Computed values

When TiMo2SnS8 [C2/m] (+2.25% uniaxial strain along [100], other dimensions held) is calculated with MACE-MPA-0 (machine-learned potential), the energy relative to the unstrained cell is 2.738 meV/atom and the uniaxial stress, positive in tension is 1.856 GPa.
We ran PBE+D3(BJ) on AuCl [P42/ncm] and found that its volume is 24.6 Å³/atom.
When InAlNSb [R3m] (biaxial ε∥ = +2%, (0001) plane) is calculated with MACE-MPA-0 (machine-learned potential), the energy relative to the unstrained cell is 4.311 meV/atom and the mean in-plane stress, positive in tension is 1.567 GPa.
We ran PET-OMat-S (machine-learned potential) on In2GaP3 [Imm2] (-2.4% strain applied along the [001] axis) and found that its lowest optical phonon at the zone centre (negative if imaginary) is 67.41 cm⁻¹.
We ran PBEsol on TaNbO5 [Pm] (-0.75% biaxial strain in the (001) plane) and found that its volume is 13.6 Å³/atom.
When MgZnO2 [P4/mmm] is calculated with PET-OMAD-S (machine-learned potential), the volume is 9.5 Å³/atom.
When Ta2Nb2C3Si [R3m] is calculated with PBE, the density of states within about 0.2 eV of the Fermi level is 0.521 states/eV per atom.
When unstrained BaTiO3 (Amm2) is measured, the volume is 12.87 Å³/atom (diffraction). When BaTiO3 [Amm2] (biaxial ε∥ = -3%, (010) plane) is calculated with MACE-MPA-0 (machine-learned potential), the volume is 12.9 Å³/atom.
When SrPbSiGeO6 [Pmmm] (+3% biaxial strain in the (001) plane, other dimensions held) is calculated with PET-OMAD-S (machine-learned potential), the energy relative to the unstrained cell is 26.45 meV/atom and the mean in-plane stress, positive in tension is 12.38 GPa.
When an ultrathin sheet of HfSnS4 is calculated with PBE, the electron affinity is 6.25 eV.
When Nd2Ni3SiGe4 [Ibam] is calculated with PBE, the formation energy is -0.68 eV/atom.
When Ba2ZrTiO6 [P4mm] is calculated with PBE (remark: doubtful), the hole mass (harmonic mean over directions) is 1.219 m_e.
When AuCuSn2 [P-3m1] (-3.6% uniaxial strain along [0001]) is calculated with PET-OMAD-S (machine-learned potential) (remark: without LO-TO splitting), the highest zone-center phonon is 255 cm-1.
When Si2GeSn [P3m1] is calculated with PBE, the volume is 24.7 Å³/atom.
When HfCo5NiGe6 [Cmm2] (+1.5% strain applied along the [100] axis) is calculated with PBEsol, the density of states within about 0.4 eV of the Fermi level is 0.714 states/eV per atom, the spin polarisation near the Fermi level is 1.86 %, the largest spin moment on one atom is 0.198 μB, the energy relative to the unstrained cell is 2.151 meV/atom and the uniaxial stress, positive in tension is 3.723 GPa.
When Hf (P63/mmc) is measured, the volume is 22.38 Å³/atom (diffraction). We ran PET-MAD-S 1.6 (machine-learned potential) on hcp Hf [P63/mmc] and found that its volume is 22.5 Å³/atom.
We ran r2SCAN on Sr3GeSe4 [Pm-3m] and found that its hole mass (harmonic mean over directions) is 0.159 m_e.
We ran GFN1-xTB (tight binding) on In7As6Sb [I-4m2] (remark: without LO-TO splitting) and found that its highest zone-center phonon is 238 cm-1.
We ran PBE on ZrP2 [Pnma] (+2% strain applied along the [010] axis) and found that its density of states within about 0.4 eV of the Fermi level is 0.176 states/eV per atom, its energy relative to the unstrained cell is 4.035 meV/atom and its uniaxial stress, positive in tension is 3.775 GPa.
We ran LDA on wurtzite InP and found that its lowest optical phonon at the zone centre (negative if imaginary) is 50.83 cm⁻¹.
We ran PBEsol on NbHfSi2 [Pmmn] and found that its density of states within about 0.2 eV of the Fermi level is 0.420 states/eV per atom.
We ran LDA on ReSTe [R3m] (+2% biaxial strain in the (0001) plane) and found that its density of states within about 0.2 eV of the Fermi level is 0.897 states/eV per atom and its mean Fermi velocity is 2.581 10⁵ m/s.
Measurements on unstrained ZrGeO4 (I41/a) find a volume of 10.41 Å³/atom (diffraction). When ZrGeO4 [I-4m2] (+1.5% biaxial strain in the (110) plane) is calculated with PBEsol, the volume is 12.6 Å³/atom.
We ran PBE on BaAl2SnO6 [R32] (4.5 GPa) (remark: doubtful) and found that its hole mass (harmonic mean over directions) is 1.180 m_e.
When IrInP [F-43m] is calculated with r2SCAN, the formation energy is -0.04 eV/atom.
When Al2AsSb [P-4m2] (biaxial ε∥ = +1%, (001) plane) is calculated with SevenNet-l3i5 (machine-learned potential), the energy relative to the unstrained cell is 1.208 meV/atom and the mean in-plane stress, positive in tension is 0.703 GPa.
We ran PBEsol on LiPd4CuAl2 [R-3m] and found that its density of states within about 0.2 eV of the Fermi level is 0.412 states/eV per atom.
As measured, unstrained C (graphite, P63/mmc) has a density of 2.25 g/cm³ (fibre). As measured, unstrained C (hexagonal graphite, P63/mmc) has a = 2.464, c = 6.711 Å (neutron diffraction). When graphite (C) [P63/mmc] (-0.5% biaxial strain in the (0001) plane) is calculated with rev-vdW-DF2, the lattice constant a is 2.453 Å, the lattice constant c is 6.632 Å, the density is 2.308 g/cm³, the mean distance to the nearest neighbour is 1.416 Å, the shortest distance from C to its first shell of neighbours is 1.416 Å and the longest distance from C to its first shell of neighbours is 1.416 Å.
We ran PBE on an ultrathin sheet of Ge2PtS3Se3 (remark: doubtful) and found that its electron effective mass is 0.51 m_e.
When InScNP [P3m1] (biaxial ε∥ = +0.75%, (0001) plane) is calculated with GW (G0W0 from PBE), the calculated band gap is 1.82 eV.
Experiment gives unstrained TiFeO3 (R-3) a volume of 10.53 Å³/atom (diffraction). When perovskite TiFeO3 [Pnma] (biaxial ε∥ = -1%, (100) plane) is calculated with PBEsol (remark: not the ground state), the volume is 9.7 Å³/atom.
We ran MACE-MPA-0 (machine-learned potential) on CoNi3Si4 [R3] (-1% biaxial strain in the (0001) plane) and found that its energy relative to the unstrained cell is 2.218 meV/atom and its mean in-plane stress, positive in tension is -3.273 GPa.